Task: estimate the HSE06+D3 result for NbF₅ in No. 12.
Answer: calculated least direct gap 7.18 eV

As measured, Ag2GeS3 (Cmc21) has a = 11.79, b = 7.075, c = 6.342 Å (powder XRD refinement, on the paper's own axes).
Q: What does HSE06 give for Ag2GeS3 in Cmc21?
A: The lattice constant a is 11.999 Å, the lattice constant b is 7.039 Å and the lattice constant c is 6.463 Å.

Measurements on MgTiO3 (R-3) find a bulk modulus of 161 GPa (single crystal, high-pressure single-crystal X-ray diffraction).
Task: estimate the PBE+D3 result for geikielite (MgTiO₃).
Answer: bulk modulus 170 GPa

Q: What does OFR2 give for AuGa₂ in No. 225?
A: The energy of formation is -0.2 eV/atom.

Task: estimate the vdW-DF-cx result for LaNiC₂ in No. 38.
Answer: energy of formation -0.3 eV/atom

Task: estimate the r²SCAN+D4 result for theta-Fe₄Al₁₃.
Answer: energy of formation -0.2 eV/atom

As measured, Mg2Si (Fm-3m) has a band gap of 0.77 eV (antifluorite, 0 K, indirect).
Task: estimate the DD-r²SCANH result for beta-Mg₂Si (using the r²SCAN-relaxed structure).
Answer: calculated band gap 0.7 eV

As measured, VN (Fm-3m) has a bulk modulus of 268 GPa (single crystal, film, Voigt-Reuss-Hill average of measured single-crystal elastic constants).
Q: What does PBE+D3 give for rock-salt VN in Fm-3m?
A: The bulk modulus is 338 GPa.

Experimentally, MgB2 (P6/mmm) has a volume of 9.68 Å³/atom (diffraction).
Task: estimate the GGA-PBEsol result for hexagonal MgB₂.
Answer: volume 9 Å³/atom

As measured, BN (F-43m) has a C44 of 480 GPa.
Task: estimate the LAK result for BN in No. 216.
Answer: elastic constant C33 825 GPa, elastic constant C44 465 GPa and elastic constant C66 465 GPa

Q: What does HSE06 give for EuCdGeS₄ in No. 40?
A: The volume is 25 Å³/atom.

In the lab, MnB2 (P6/mmm) shows a Debye temperature of 630 K (calorimetric, low-temperature heat capacity).
Task: estimate the revPBE result for AlB2-type MnB2 in P6/mmm.
Answer: longitudinal speed of sound 8.95 km/s, transverse speed of sound 5.45 km/s and Debye temperature 892 K

In experiments on YCl3 (C2/m), the volume is 31.05 Å³/atom (diffraction).
Q: What does HSEsol give for YCl₃ in No. 12?
A: The volume is 33 Å³/atom.

Experimentally, Sm2O3 (B-form, C2/m) has an optical gap of 5.04 eV (film, 298 K, UV absorption edge).
Q: What does HSE06 give for Sm2O3 in C2/m (on the r2SCAN structure) (remark: 4f levels left out)?
A: The calculated band gap is 5.2 eV.

Task: estimate the HSE06 result for K₂O₂ in No. 64.
Answer: calculated band gap 4.0 eV

In the lab, CdCr2S4 (Fd-3m) shows a refractive index of 2.97 (spinel, at 1500 nm, 298 K, ellipsometry).
Task: estimate the PBEsol+U result for spinel CdCr₂S₄ (remark: of the electrons alone, at long wavelengths, on the crystal relaxed again in that).
Answer: refractive index 2.98

In experiments on Ba3Bi2TeO9 (P-3c1), the volume is 16.41 Å³/atom (diffraction).
Task: estimate the optB86b-vdW result for Ba3Bi2TeO9 in P-3c1.
Answer: volume 17 Å³/atom

Q: What does r²SCAN+D3 give for spinel-type K₂Zn(CN)₄?
A: The bulk modulus is 20 GPa.

Task: estimate the HSE06 result for CeRhIn₅ in No. 123 (remark: in its own antiferromagnetic order).
Answer: net moment 0.0 μB/atom

Q: What does HSEsol give for smithsonite (ZnCO3) in R-3c?
A: The isotropic shear modulus is 61.0 GPa, the isotropic Young's modulus is 160 GPa, the isotropic Poisson's ratio is 0.311, the elastic constant C11 is 281 GPa, the elastic constant C12 is 124 GPa and the elastic constant C13 is 87.3 GPa.

Experimentally, V2O3 (R-3c) has a bulk modulus of 173.5 GPa.
Q: What does LAK give for corundum-type V₂O₃ in No. 167?
A: The bulk modulus is 210 GPa.

In experiments on CsDyCdSe3 (Cmcm), the band gap is 2.51 eV (single crystal, (001) face).
Task: estimate the G₀W₀@PBE result for CsDyCdSe₃ in No. 63 (lattice parameters and atomic positions from r2SCAN+rVV10) (remark: 4f levels left out).
Answer: calculated band gap 3.4 eV

As measured, RbI (Fm-3m) has a band gap of 6.1 eV (rocksalt).
Task: estimate the PBE0 result for rock-salt RbI.
Answer: calculated band gap 5.5 eV

When LiCoO2 (R-3m) is measured, a = 2.817, c = 14.059 Å (powder).
Q: What does optB88-vdW give for layered LiCoO2 in R-3m?
A: The lattice constant a is 2.840 Å and the lattice constant c is 13.928 Å.

Experimentally, CeVO4 (I41/amd) has a = 7.398, c = 6.498 Å.
Task: estimate the r²SCAN result for CeVO4 in I41/amd.
Answer: lattice constant a 7.387 Å and lattice constant c 6.464 Å

Task: estimate the revPBE result for tetragonal spinel LiZnNbO₄.
Answer: energy of formation -2.1 eV/atom

Experimentally, KClO3 (P21/m) has a = 4.657, b = 5.591, c = 7.099 Å (single crystal, single-crystal X-ray diffraction, on the paper's own axes).
Task: estimate the revPBE+D3 result for monoclinic KClO₃ in No. 11.
Answer: lattice constant a 4.756 Å, lattice constant b 5.678 Å, lattice constant c 7.072 Å and cell angle β 108.49 degrees

Measurements on Ga4SnSe7 (Pc) find a band gap of 2.55 eV (monoclinic, single crystal).
Task: estimate the HSE06 with spin-orbit coupling result for Ga4SnSe7 in Pc (on the r2SCAN+rVV10 structure).
Answer: calculated band gap 2.6 eV

When CeB6 (Pm-3m) is measured, the formation enthalpy is -351.6 kJ/mol (298 K).
Task: estimate the BLYP result for CeB₆ in No. 221.
Answer: energy of formation -0.5 eV/atom

In experiments on Cu3PS4 (Pmn21), the volume is 17.52 Å³/atom (diffraction).
Task: estimate the revPBE+D3 result for Cu3PS4 in Pmn21.
Answer: volume 16 Å³/atom

Q: What does r²SCAN0 give for NaIn(TeO₃)₂ in No. 61?
A: The calculated band gap is 5.5 eV.

As measured, BaMgF4 (Cmc21) has a = 4.119, b = 14.463, c = 5.811 Å (10 K, diffraction, on the paper's own axes).
Q: What does MS2 give for BaMgF₄ in No. 36?
A: The lattice constant a is 4.109 Å, the lattice constant b is 14.539 Å and the lattice constant c is 5.826 Å.